First-principles data

At the MACE-MPA-0 (machine-learned potential) level, tetragonal MnFe2Co3 (space group P4/mmm) (remark: without LO-TO splitting) shows a top zone-centre optical mode of 258 cm⁻¹.
According to PET-OMat-S (machine-learned potential), orthorhombic HfCoSi2 (space group Cmcm) (remark: without LO-TO splitting) has a top zone-centre optical mode of 511 cm⁻¹.
According to PET-MAD-S 1.6 (machine-learned potential), orthorhombic SrPd2Sb (space group Pnma) (remark: without LO-TO splitting) has a top zone-centre optical mode of 196 cm⁻¹.
At the SevenNet-l3i5 (machine-learned potential) level, tetragonal Ca3Mg4 (space group I4/mmm) (remark: without LO-TO splitting) shows a top zone-centre optical mode of 198 cm⁻¹.
At the MACE-MPA-0 (machine-learned potential) level, tetragonal CaAu2GaAl (space group P4/nmm) (remark: without LO-TO splitting) shows a top zone-centre optical mode of 264 cm⁻¹.
According to GGA-PBEsol, monoclinic YCu3P2 (space group C2/m) (remark: without LO-TO splitting) has a top zone-centre optical mode of 347 cm⁻¹.
According to PET-OMAD-S (machine-learned potential), hexagonal KAuCl2 (space group P63/mmc) (remark: without LO-TO splitting) has a top zone-centre optical mode of 358 cm⁻¹.
At the PET-OMat-S (machine-learned potential) level, BaInP (space group Pnma) (remark: without LO-TO splitting) shows a top zone-centre optical mode of 272 cm⁻¹.
According to GGA-PBEsol, RuFeIr4 (space group Pmmm) (remark: without LO-TO splitting) has a top zone-centre optical mode of 218 cm⁻¹.
At the PET-MAD-S 1.6 (machine-learned potential) level, hexagonal Y2CuAs2 (space group P63/mmc) (remark: without LO-TO splitting) shows a top zone-centre optical mode of 240 cm⁻¹.
At the PET-OMat-S (machine-learned potential) level, cubic MnCoPtGa (space group F-43m) (remark: without LO-TO splitting) shows a top zone-centre optical mode of 232 cm⁻¹.
According to GGA-PBEsol, orthorhombic InGaAl3P5 (space group Imm2) (remark: without LO-TO splitting) has a top zone-centre optical mode of 460 cm⁻¹.
At the MACE-MPA-0 (machine-learned potential) level, hexagonal La3CoAl3Sn2 (space group P-62m) (remark: without LO-TO splitting) shows a top zone-centre optical mode of 291 cm⁻¹.
According to SevenNet-l3i5 (machine-learned potential), tetragonal NbIr5Ga4 (space group P4/mmm) (remark: without LO-TO splitting) has a top zone-centre optical mode of 277 cm⁻¹.
At the PET-OMat-S (machine-learned potential) level, tetragonal HfTaAg (space group P4/nmm) (remark: without LO-TO splitting) shows a top zone-centre optical mode of 166 cm⁻¹.
At the GGA-PBEsol level, tetragonal IrNiSn4 (space group P4/mmm) (remark: without LO-TO splitting) shows a top zone-centre optical mode of 186 cm⁻¹.
At the GGA-PBEsol level, MgLa3Pt2AuIn2 (space group Amm2) (remark: without LO-TO splitting) shows a top zone-centre optical mode of 247 cm⁻¹.
According to PET-OMat-S (machine-learned potential), tetragonal Hf2MnIr (space group P4/mmm) (remark: without LO-TO splitting) has a top zone-centre optical mode of 231 cm⁻¹.
According to PET-OMAD-S (machine-learned potential), tetragonal Zr4Ru (space group I4/m) (remark: without LO-TO splitting) has a top zone-centre optical mode of 207 cm⁻¹.
According to EAM (force field), trigonal CoCu2Al3 (space group P3m1) (remark: doubtful: it relaxed to a cell whose proportions differ from the given one's by over 8%; without LO-TO splitting) has a top zone-centre optical mode of 302 cm⁻¹.
According to GGA-PBEsol, orthorhombic LaGa2Al4 (space group Cmmm) (remark: without LO-TO splitting) has a top zone-centre optical mode of 297 cm⁻¹.
According to GGA-PBEsol, monoclinic In2GaAlSe6 (space group C2/c) (remark: without LO-TO splitting) has a top zone-centre optical mode of 386 cm⁻¹.
According to PET-OMAD-S (machine-learned potential), tetragonal La2IrRhB2N2 (space group P-4m2) (remark: without LO-TO splitting) has a top zone-centre optical mode of 980 cm⁻¹.
According to PET-MAD-S 1.6 (machine-learned potential), hexagonal Ta4SnC2P (space group P-6m2) (remark: without LO-TO splitting) has a top zone-centre optical mode of 567 cm⁻¹.
According to DFT-LDA, AgSO4 (space group I-4) (remark: without LO-TO splitting) has a top zone-centre optical mode of 1028 cm⁻¹. In experiments on AgSO4 (beta, monoclinic CuSO4-related, P21/c), the highest zone-centre phonon is 1184 cm⁻¹ (powder, Raman spectroscopy).
According to GGA-PBEsol, Cd4ZnSTe4 (space group R3m) (remark: without LO-TO splitting) has a top zone-centre optical mode of 268 cm⁻¹.
According to GGA-PBEsol, rhombohedral BaRh2Sb (space group R-3m) (remark: without LO-TO splitting) has a top zone-centre optical mode of 217 cm⁻¹.
At the PET-OMat-S (machine-learned potential) level, monoclinic Ba3Ga4Si2 (space group C2/m) (remark: without LO-TO splitting) shows a top zone-centre optical mode of 295 cm⁻¹.
At the PET-MAD-S 1.6 (machine-learned potential) level, tetragonal Hf2Pt3Pd (space group P4mm) (remark: without LO-TO splitting) shows a top zone-centre optical mode of 174 cm⁻¹.
At the GGA-PBEsol level, trigonal Nb3CrAl2C2 (space group P3m1) (remark: without LO-TO splitting) shows a top zone-centre optical mode of 667 cm⁻¹.
At the MACE-MPA-0 (machine-learned potential) level, orthorhombic WMoGeSi3 (space group Cmcm) (remark: without LO-TO splitting) shows a top zone-centre optical mode of 380 cm⁻¹.
At the GGA-PBEsol level, tetragonal Y3PdCu2 (space group P4/mmm) (remark: without LO-TO splitting) shows a top zone-centre optical mode of 165 cm⁻¹.